Calculated properties

compound	space group	system	theory	remark	result	expt.
kawazulite (Bi2Te2Se)	-	+5.4% shear strain between [11-20] and [1-100]	PET-MAD-S 1.6+D3(BJ) (machine-learned potential)	without LO-TO splitting	highest zone-center phonon frequency 151 cm⁻¹	Bi2Te2Se (R-3m): highest zone-centre phonon = 155 cm⁻¹ (at 10 K, by Raman scattering, on a single crystal)
PdNiGe	P4/nmm	-	rev-vdW-DF2	-	volume 14 Å³ per atom	-
half-Heusler HfPdSn	F-43m	+1.2% biaxial strain in the (111) plane	revM11	-	calculated smallest direct gap 5.758 eV	-
Cd3Mn3Se4Te2	P3m1	-	PBEsol	not the ground state	density of states within about 0.4 eV of the Fermi level 0.307 states/eV per atom; spin polarisation near the Fermi level -73.25 %; largest spin moment on one atom 4.351 μB	-
Hf2W2N3	Imm2	-	PBEsol	-	resistivity at 300 K 50 μΩ cm	-
Sn9C	R3m	-	HISS	-	calculated band gap 0.0 eV	-
NbSi2C3	I-4m2	-	LDA	-	formation energy 0.1 eV per atom	-
full-Heusler ScAu2Al	-	-	HISS	-	calculated band gap 0.0 eV	band gap = 0 eV (a metal, no gap)